Computed values

compound; space group; case; theory; result; experiment
Co2HfSi2; I4/mmm; -; GGA-PBEsol; "a 3.689 Å; lattice parameter c 9.522 Å; theoretical density 9.035 g cm⁻³; mean nearest-neighbor separation 2.342 Å; shortest Hf–X distance (X in the first shell) 2.853 Å; longest Hf–neighbour distance in the first coordination sphere 3.011 Å"; -
Ge-IV; -; -; GGA-PBE; volume 22 A^3/atom; Ge (Fd-3m): volume = 22.63 Å³/atom (298 K, diffraction)
ordered In0.5Ga0.5S; -; atomically thin sheet; PET-OMAD-S (machine-learned potential); in-plane ⟨Y2D⟩ 62.21 N/m; -
Sn2NiPdCu4; Pmm2, No. 25; -1% (001) biaxial strain; GGA-PBEsol; "longest Pd–neighbour distance in the first coordination sphere 2.891 Å; εzz (z normal to the (001) plane) 1.219 %"; -
hcp Ti; -; (0001) biaxial strain, ε∥ = +1.5%, ε⊥ = 0; MEAM (force field); "E(ε) − E(0) 5.930 meV atom⁻¹; mean in-plane normal stress in the tension-positive convention 3.468 GPa"; -
TeMoO6; P4/mbm, No. 127; -; HSE06@PBE; computed min. direct gap 1.946 eV; -
VTa4N5; P-6m2, No. 187; +1.6% (0001) biaxial strain; GGA-PBEsol; volume 11 A^3/atom; -
CO2; P42/mnm, No. 136; pressure: 9 GPa; DFT-LDA; ΔH relative to P6222 776.6 meV atom⁻¹; -